DFT results

Task: estimate the MACE-MPA-0 (machine-learned potential) result for YScCu2O2Te2 (space group P4mm).
Answer: volume 18.3 Å³ per atom

Task: estimate the rigid-ion Morse (force field) result for ZnZrO3 (space group R3c).
Answer: frequency of the lowest Γ-point optical mode (negative values denote imaginary frequencies) 120.4 cm^-1

In experiments on unstrained KNbO3 (Amm2), the electronic permittivity is 4.5 (single crystal, at 1060 nm, square of refractive index at 1.06 um) and the refractive index is 2.33 (at 633 nm). In experiments on unstrained KNbO3 (orthorhombic, Amm2), the size of the birefringence is 0.1323 (single crystal, at 1064 nm).
Task: estimate the DFT (LDA) result for KNbO3 (space group P4mm) (+2% uniaxial strain along [001]).
Answer: frequency of the lowest Γ-point optical mode (negative values denote imaginary frequencies) 64.45 cm^-1, one-third of the trace of the high-frequency dielectric tensor 5.723, n_avg (long-wavelength limit, mean over directions) 2.392 and birefringence Δn (ne − no) -0.221

Task: estimate the r2SCAN+D3(BJ) result for In2GaAlP3Sb (space group Cm) (remark: doubtful: it includes the strain energy of another functional's geometry).
Answer: heat of formation -0.35 eV atom⁻¹

Task: estimate the DFT-HSE06 result for MgPtPd2 (space group P4/mmm) ((001) biaxial strain, ε = -2%) (remark: doubtful).
Answer: strain energy Es 5.323 meV/atom

Task: estimate the DFT-r2SCAN result for Sr2NBr (space group R3m).
Answer: mass per unit volume 4.542 g cm⁻³, average nearest-neighbor distance ⟨dNN⟩ 2.783 Å, unit cell dimension a 3.906 Å, lattice parameter c 22.34 Å and mean bond length between the Sr site and its 3 nearest neighbours 2.628 Å

Q: What does DD-r2SCANH give for LiMg2AlO4 (space group I-42m)?
A: The calculated band-gap energy is 8.10 eV.

Task: estimate the MACE-MPA-0 (machine-learned potential) result for Heusler TiCo2Al.
Answer: frequency of the lowest Γ-point optical mode (negative values denote imaginary frequencies) 224.9 cm^-1

Q: What does PET-OMat-S (machine-learned potential) give for HfNbMoN3 (space group P312)?
A: The volume is 11.1 Å³ per atom.

Q: What does PET-OMat-S (machine-learned potential) give for KLi2SbSe2S2 (space group Fmm2)?
A: The volume is 26.6 Å³ per atom.

Task: estimate the DFT-HSE06 result for AuSn (space group P21/m).
Answer: DOS within ~0.2 eV of EF 0.358 states/eV per atom and average vF 10.80 10⁵ m/s

Task: estimate the DFT (LDA) result for Ca3MgO (space group Pm-3m).
Answer: calculated band-gap energy 0.00 eV

Task: estimate the DFT-r2SCAN result for CrTiAs2 (space group P-3m1).
Answer: heat of formation -0.74 eV atom⁻¹

Task: estimate the DFT-PBEsol result for CsClF (space group I4/mmm).
Answer: conduction-band effective mass 2.07 mₑ

As measured, LiNbO3 (R3c) has a volume of 10.62 Å³/atom (diffraction).
Task: estimate the MACE-MPA-0 (machine-learned potential) result for LiNbO3 (space group P-1).
Answer: volume 12.9 Å³ per atom

Q: What does optB86b-vdW give for BiBr3 (space group C2/m) (+1% biaxial strain in the (001) plane, other dimensions held)?
A: The calculated band-gap energy is 2.65 eV.

Q: What does DFT-r2SCAN give for MgPt2In (space group I4/mmm) (-1.5% biaxial strain in the (001) plane) (remark: without LO-TO splitting)?
A: The highest phonon wavenumber at q = 0 (without LO–TO splitting) is 296 cm^-1.

Q: What does DFT-r2SCAN give for corundum-type V2O3 (space group R-3c) (+2.4% uniaxial strain along [0001])?
A: The magnetic moment is 0.80 μB/atom.

Task: estimate the DFT-r2SCAN result for YRu2Ga2B (space group P4/mmm).
Answer: heat of formation -0.67 eV atom⁻¹

Task: estimate the r2SCAN+D3(BJ) result for CS2 (space group Cmce).
Answer: calculated band-gap energy 3.25 eV

Task: estimate the SCAN+rVV10 result for TiNb2WN4 (space group P3m1).
Answer: DOS within ~0.2 eV of EF 0.270 states/eV per atom

When LiGaS2 (orthorhombic Pna21) is measured, the band gap is 4.15 eV (single crystal, optical absorption).
Q: What does DFT-HSE06 give for LiGaS2 (space group I-42d)?
A: The calculated band-gap energy is 4.20 eV.

Q: What does HISS give for Sn3Ge2Si3 (space group P3m1) (at 0.5 GPa)?
A: The volume is 25.3 Å³ per atom.

Q: What does DFT-PBEsol give for Nb2RuAl3 (space group P63/mmc)?
A: The elastic constant C33 is 279.5 GPa, the elastic constant C44 is 107.8 GPa, the νH is 0.275, the longitudinal sound velocity vl (polycrystalline) is 6.746 km s⁻¹, the isotropic aggregate VS is 3.761 km s⁻¹ and the Debye temperature derived from elastic moduli is 502.8 K.